First-principles data

NiHg [Pm3̄m] by r²SCAN → shear elastic modulus 27 GPa, Young modulus 75 GPa
LaRu₃C [Pm3̄m] by r2SCAN+rVV10 → formation energy -0.05 eV per atom
ordered Hg₀.₂₅Cd₀.₇₅Se [I4̄2m] by r2SCAN+rVV10 → net magnetic moment μ 0.00 μB/atom
Ca2AgNi2(AsO4)3 [C2/c] by r2SCAN+U → maximum on-site magnetic moment 1.73 μ_B, Js 0.00 T, E(lowest non-FM order) − E(FM) -3 meV per magnetic atom
ordered Cu₂Cd₀.₅Zn₀.₅SnS₄ [P4̄2m] by Boltzmann equation in r2SCAN → fractional contribution of intermode tunnelling to κph at T = 300 K from the phonon Boltzmann equation in r2SCAN 3.16 %, κL anisotropy (max/min) at 300 K from the r²SCAN phonon BTE 1.27, lattice thermal conductivity along the least conductive direction at 300 K (BTE, r2SCAN) 5.84 W/(m·K), average relative linewidth ⟨Γ/ω⟩ at 300 K from the r2SCAN phonon Boltzmann equation 2.03 %, lattice thermal conductivity (κxx + κyy + κzz)/3 at 300 K (r2SCAN, BTE) 6.89 W/(m·K)
NiTi(BO₃)₂ [R3̄] by r2SCAN+U → maximum on-site magnetic moment 1.73 μ_B, Js 0.00 T, E(lowest non-FM order) − E(FM) -2 meV per magnetic atom
ordered Ba₀.₅Sr₀.₅ZrSe₀.₅S₂.₅ [Pmc2₁] by HSE06 → V/N 24.9 Å3/atom
antimony selenide [C2/m] by HSE06 → theoretical Eg^dir 0.95 eV; vs lab value: Sb2Se3 (phase not stated): smallest direct gap 1.17 eV (polycrystal, stoichiometric)
LiMgIn₂S₄ [Imma] by r²SCAN → V/N 19.5 Å3/atom
ScPt3B [Cmm2] by PBEsol → V/N 14.5 Å3/atom
Ni₂Zr₃S₆ [R3] by r2SCAN+rVV10 → density 4.84 g/cm3, formation energy with respect to competing phases -2 meV atom⁻¹, atomisation energy per atom 5.72 eV per atom
karrooite (magnesium dititanate) [Cmcm], temperature: 300, carriers: holes, doping: 19 by r²SCAN → thermoelectric power factor (PF) anisotropy ratio, best/worst axis, with hole doping optimized for the best axis (AMSET, T = 300 K) 2.3, p-type zT_max at 300 K for an assumed κ_lat 0.86, hole deformation potential Ξh 2.3 eV, high-frequency dielectric constant used as input to AMSET 4.7, total (electronic + ionic) dielectric constant passed to AMSET 23.4
(110) TiTaO₃N surface [P2₁2₁2₁] by r²SCAN → surface energy 1.38 J/m²
PtSi₂S₆ [P3̄1m] by r2SCAN+rVV10 → formation energy -0.64 eV per atom
Sc₂SbTe [P6₃/mmc] by r2SCAN+rVV10 → compression modulus 72 GPa
AgZn₂GaSe₄ [I4̄2m], carriers: electrons by PBEsol, with HSE06's band energies → percentage of n-type resistivity due to acoustic-phonon scattering, rounded to the nearest 5% 0.00 %, electron density-of-states effective mass (HSE06) 0.13 m0
(101) ordered TlAgHg₀.₅Zn₁.₅As₂Se₆ surface [P1] by r²SCAN → surface energy 0.23 J/m²
Pb₂PoTe [R3̄m] by r2SCAN+rVV10 → V/N 35.2 Å3/atom
Zn₂Ni₁₁O₁₃ [Immm] by Boltzmann equation in r2SCAN+U → mean relative phonon linewidth at 300 K (BTE, r2SCAN+U) 1.87 %
NaGeSi₂As₃ [P6₃] by r²SCAN → shear elastic modulus 30 GPa, Young modulus 75 GPa
LiSiBS₄ [I4̄] by r2SCAN+rVV10 → compression modulus 53 GPa
mercury ferrite [Fd3̄m], temperature: 300, grain: 50 by Boltzmann equation in r2SCAN+U (remark: without scattering by spins) → r2SCAN+U BTE lattice thermal conductivity κ_lat at 300 K, averaged over x, y and z 3.64 W/(m·K), lattice thermal conductivity along the least conductive direction at 300 K (BTE, r2SCAN+U) 3.64 W/(m·K), ratio of maximum to minimum directional lattice thermal conductivity at 300 K from the Boltzmann transport equation with r2SCAN+U 1.00, r2SCAN+U direction-averaged lattice thermal conductivity κL for 50 nm grains at 300 K 2.7 W/(m·K)
TiW₃Re₂ [P3̄m1] by r²SCAN → spectral width of the hyperbolic region 0.00 eV, chroma 2, perceptual lightness L* 78, a* (CIE 1976 L*a*b*) -1, color coordinate b* 2, minimum principal-axis plasma energy ħω_p,min 5.08 eV
AgScTe₂ [R3̄m] by r2SCAN+rVV10 → formation energy -0.87 eV per atom
CsCl-type zirconium cobalt by r²SCAN → V/N 16.5 Å3/atom; vs lab value: volume 16.09 Å³/atom (diffraction)
V₂O₃(SeO₃)₂ [P2₁/c] by a fit to the RPA's screening (on r2SCAN's bands) → screening parameter μ 1.30 Å⁻¹
Cs₃InAs₂ [P2₁/c] by HSE06 → theoretical energy gap 1.29 eV
(101̄1) Cs₃Mo₂N₅ surface [R3̄c] by r²SCAN → surface energy 0.67 J/m²
tantalum oxytribromide [P2₁/m] by r²SCAN → high-frequency dielectric constant ε∞ (r2SCAN) 3.32
Li₂Ni₉Ga₆Ge₂ [R3̄m] by r²SCAN → net magnetic moment μ 0.00 μB/atom
CuBe4N3 [R-3m], gap: HSE06, wavelength: 589, thickness: 500 by r2SCAN+rVV10 → theoretical Kane energy EP of the lowest direct interband transition 3.47 eV
MgPdF₆ [P312] by r²SCAN → net magnetic moment μ 0.00 μB/atom